| formula | space group | case | method | remark | result | lab value |
|---|---|---|---|---|---|---|
| KScZr$_2$O$_6$ | Pmm2, orthorhombic | at 3 GPa | DFT-PBEsol | - | cell parameter a 3.502 Å; b-axis length 7.872 Å; c-axis lattice parameter 4.971 Å; density 4.393 g cm⁻³; average nearest-neighbor distance 2.062 Å; minimum distance from Zr to its nearest neighbors 1.935 Å | - |
| MnFeCo$_2$Pt$_2$Ni$_2$ | P4/mmm, tetragonal | - | MACE-MPA-0 (machine-learned potential) | - | volume 12.8 Å^3/atom | - |
| MnGe$_4$Se$_2$Te$_3$ | I4mm, tetragonal | +2% uniaxial strain along [001] | DFT-PBE | - | volume 25.5 Å^3/atom | - |
| LiV$_2$O$_4$ spinel | - | - | DFT (LDA) | - | density of states N(E) averaged over approximately E$_F$ ± 0.4 eV 0.698 states/eV per atom; spin polarization ratio near the Fermi energy 46.23 %; largest on-site spin moment 0.780 Bohr magnetons | - |
| InBP$_2$ | R3m, rhombohedral | - | DFT-PBE | doubtful: the gap is so narrow that the bands may be crossed or inverted | calculated energy band gap 0.02 eV | - |
| Nb$_3$Te$_4$ | P6$_3$/m, hexagonal | - | DFT-PBEsol | - | formation enthalpy -0.50 eV per atom | - |
| Pd2Au | Immm | +2.25% shear strain between [100] and [010] | DFT (LDA) | - | density of states N(E) averaged over approximately E$_F$ ± 0.2 eV 1.325 states/eV per atom | - |
| Co | Fm-3m | - | RPBE | - | magnetic moment per atom 1.68 μ_B/atom | saturation moment per atom = 1.7 μB (fcc, approximate value) |
| Ba$_3$NP | Pm$\bar{3}$m, cubic | on the lattice of Sr3NP | MACE-MPA-0 (machine-learned potential) | without LO-TO splitting | top zone-centre optical mode 225 cm-1 | - |
| Ag$_2$In$_2$Bi | Cm, monoclinic | - | DFT-PBEsol | - | volume 22.4 Å^3/atom | - |
| Pd | Fm-3m | - | r2SCAN+rVV10 | - | volume 14.8 Å^3/atom | volume = 14.71 Å³/atom (diffraction) |
| NaV$_7$O$_{12}$ | R$\bar{3}$, rhombohedral | - | PBE+U | - | formation enthalpy -2.38 eV per atom | - |